Q: What does vdW-DF2 give for Cr2TaZrC4 (space group P2/m) (on the lattice of Cr2TaNbC4)?
A: The total magnetic moment per atom is 0.42 μB per atom.

Task: estimate the RPA@r²SCAN result for Sc2SiSe (space group R-3m, No. 166).
Answer: E_form -1.25 eV/atom

Q: What does r²SCAN+D3(BJ) give for C6H4BrNO3 (space group P21/c) (at 2 GPa)?
A: The electron effective mass m* is 1.60 mₑ.

Task: estimate the PBEsol result for FePO4 (iron phosphate) (space group C2, No. 5).
Answer: largest single-site spin moment (m_max) 3.924 Bohr magnetons
When FePO4 (Pnma) is measured, the ordered moment is 4.15 μB (for Fe, at 2 K, by neutron diffraction, on a powder).

Q: What does PBEsol give for LaP2 (lanthanum diphosphide) (space group Fm-3m, No. 225)?
A: The E_form is -0.31 eV/atom.

Q: What does MS-B86bl give for intermetallic Fe5Pt2PdNi2 (space group P4/mmm, No. 123) (remark: doubtful: it includes the strain energy of another functional's geometry)?
A: The E_form is -0.17 eV/atom.

Q: What does r2SCAN give for Ca3SO6 (space group R-3, No. 148) (at the lattice parameters of Ca3SeO6)?
A: The arithmetic mean of the Voigt and Reuss shear moduli is 48.53 GPa, the modulus of elasticity (Hill average) is 123.4 GPa, the elastic constant C11 is 166.3 GPa, the elastic constant C12 is 46.90 GPa and the elastic constant C13 is 44.01 GPa.

Q: What does PBEsol give for Cd2HfTiO6 (space group R3) (+3% uniaxial strain along [0001], other dimensions held)?
A: The total energy per atom referenced to zero strain is 6.052 meV atom⁻¹ and the axial stress under uniaxial loading (tensile positive) is 5.530 GPa.

Task: estimate the r2SCAN result for Mg3Hg2Se2Te3 (space group Imm2) (remark: without LO-TO splitting).
Answer: highest-frequency Γ mode without LO–TO splitting 292 cm⁻¹

Q: What does AM05 give for Mg2LaTaO6 (space group R-3) (at 5 GPa)?
A: The calculated smallest direct gap is 4.358 eV.

Task: estimate the PBEsol+DMFT result for NiSiP2 (space group P-4m2, No. 115) (ordered C222 structure).
Answer: maximum PM-phase persistent d-shell moment 0.089 Bohr magnetons, largest instantaneous d-shell moment m_inst 1.019 Bohr magnetons and mass enhancement m*/m 1.231

Q: What does PET-OMAD-S (machine-learned potential) give for Ca2Ta2O7 (calcium pyrotantalate) (space group Fd-3m, No. 227) (ε_[110] = -1%, uniaxial)?
A: The total energy per atom referenced to zero strain is 1.018 meV atom⁻¹ and the axial stress under uniaxial loading (tensile positive) is -2.536 GPa.

Task: estimate the rSCAN result for TiPt2SSe5 (space group P3m1, No. 156).
Answer: near-Fermi-level density of states (DOS, window half-width ≈ 0.2 eV) 0.128 states/eV per atom

Q: What does MACE-MPA-0 (machine-learned potential) give for NbZr3SnO10 (niobium zirconium tin oxide) (space group R3m, No. 160)?
A: The E_form is -2.90 eV/atom.

Q: What does PBEsol give for SmSF (space group P4/nmm, No. 129) (under 12 GPa)?
A: The total magnetic moment per atom is 1.67 μB per atom.

Task: estimate the PBEsol result for Cu3Ge (copper germanide) (space group Pm-3m, No. 221).
Answer: ρ 8.916 g/cm³, mean nearest-neighbour (NN) spacing 2.588 Å, lattice constant a 3.660 Å and ⟨dNN⟩ (Cu site, 12-fold coordination) 2.588 Å